{"formula": "La₂Pd₆Al (101̄0)", "sg": "No. 164", "case": "19.8 Å thick layer", "xc": "DFT-HSE06", "theoretical band gap [eV]": 0.00}
{"formula": "Hf₄CN", "sg": "No. 109", "xc": "HSE12s", "theoretical band gap [eV]": 0.00}
{"formula": "NbRhAu", "sg": "No. 107", "xc": "HISS", "theoretical band gap [eV]": 0.00}
{"formula": "tetragonal SrTiO₃", "sg": "No. 140", "xc": "DFT-HSE06", "theoretical band gap [eV]": 3.35, "experiment": "band gap = 3.22 eV (perovskite, single crystal, 8 K, photoluminescence)"}
{"formula": "PbB₂O₃F₂", "sg": "No. 157", "xc": "TPSS", "theoretical band gap [eV]": 5.50}
{"formula": "Zr₂RuGe₂ (100)", "sg": "No. 127", "case": "12.9 Å thick layer", "xc": "DFT-HSE06", "theoretical band gap [eV]": 0.00}
{"formula": "CdO", "sg": "No. 223", "xc": "DFT-HSE06", "theoretical band gap [eV]": 1.55, "experiment": "CdO (Fm-3m): optical gap = 2.1 eV (mostly optical data, may exceed electronic gap)"}
{"formula": "Mg₂Cd₂ZnS₅ (100)", "sg": "No. 44", "case": "8.0 Å thick layer", "xc": "DFT-HSE06", "theoretical band gap [eV]": 3.27}